DFT results

| crystal | symmetry | case | functional | remark | result | measured |
|---|---|---|---|---|---|---|
| TiVCu3Cd3 | P4mm, tetragonal | at the lattice parameters of TiVCu3In3 | GGA-PBEsol | - | density of electronic states g(E) within roughly 0.2 eV on either side of the Fermi level 0.858 states/eV per atom; spin polarization P close to the Fermi level -13.68 %; highest spin moment of any atom 1.028 Bohr magnetons | - |
| Y2InGaO6 | P-6m2, hexagonal | - | HSEsol | - | calculated direct band gap 4.155 eV | - |
| ZrNbN2 | P-3m1, trigonal | - | PET-OMAD-S (machine-learned potential) | - | compression modulus 266 GPa | - |
| Co3Fe | Pm-3m, cubic | - | revPBE | doubtful: it includes the strain energy of another functional's geometry | E_form 0.01 eV/atom | - |
| NaNbO3 | R3m, rhombohedral | [1-100], [11-20] shear strain component = +2.25% | GGA-PBEsol | - | electron effective mass 0.54 m_0 | - |
| PtSi | P63mc, hexagonal | - | LDA | doubtful: it includes the strain energy of another functional's geometry | E_form -0.34 eV/atom | PtSi (Pnma): formation enthalpy -120 kJ/mol (298.15 K) |
| NaBaHfBiO6 | P4/nmm, tetragonal | - | GGA-PBE | - | V/N 14.7 Å^3/atom | - |
| SrTaNO2 | Pmm2, orthorhombic | - | HSE06+D3(BJ) | doubtful: the step to a band edge, which was taken from another method's bands, may not hold here | calculated direct band gap 1.955 eV | SrTaNO2 (I4/mcm): optical gap 2.1 eV (powder, diffuse reflectance onset) |
| YScAl2O6 | P-3m1 | on the lattice of YLuAl2O6 | MACE-MPA-0 (machine-learned potential) | without LO-TO splitting | highest optical phonon frequency at Γ 789 cm⁻¹ | - |
| MoCo | R-3m | -0.75% biaxial strain in the (0001) plane | GGA-PBE | - | calculated energy gap 0.00 eV | - |
| BaAl2HfO6 | R32, rhombohedral | - | SevenNet-l3i5 (machine-learned potential) | - | E_form -2.85 eV/atom | - |
| CaNi2P2 | I4/mmm | +3.6% uniaxial strain along [001] | MACE-MPA-0 (machine-learned potential) | - | V/N 14.6 Å^3/atom | - |
| wurtzite BP | - | +0.5% (0001) biaxial strain | LDA | - | V/N 11.4 Å^3/atom | unstrained BP (F-43m): volume 11.77 Å³/atom (diffraction) |
| In4Ga4SSe7 | P3m1, trigonal | -0.75% (0001) biaxial strain | PBE+D3(BJ) | - | electron effective mass 0.11 m_0 | - |
| AgCuAs2Te2 | Pmn21, orthorhombic | - | PBE+D3(BJ) | - | density of electronic states g(E) within roughly 0.4 eV on either side of the Fermi level 0.236 states/eV per atom | - |
| Ge2ZrTiO6 | P4mm, tetragonal | - | LDA | - | E_form -2.48 eV/atom | - |